DFT results

Calculations on NbMoS2Se2 (P3m1) with PBE+D3(BJ) yield a volume of 19.2 Å³/atom. With LDA, we obtain for litharge (PbO) a volume of 19.4 Å³/atom. Experiment gives PbO (P4/nmm) a volume of 19.67 Å³/atom (182 K, diffraction). With GGA-PBE, we obtain for cubic ReO3 (Pm-3m) (+2% uniaxial strain along [001], other dimensions held) a lowest optical phonon at the zone centre (negative if imaginary) of 296.5 cm⁻¹. With MACE-MPA-0+D3(BJ) (machine-learned potential), we obtain for SnPbO3 (Cmcm, orthorhombic) a bulk modulus of 87 GPa.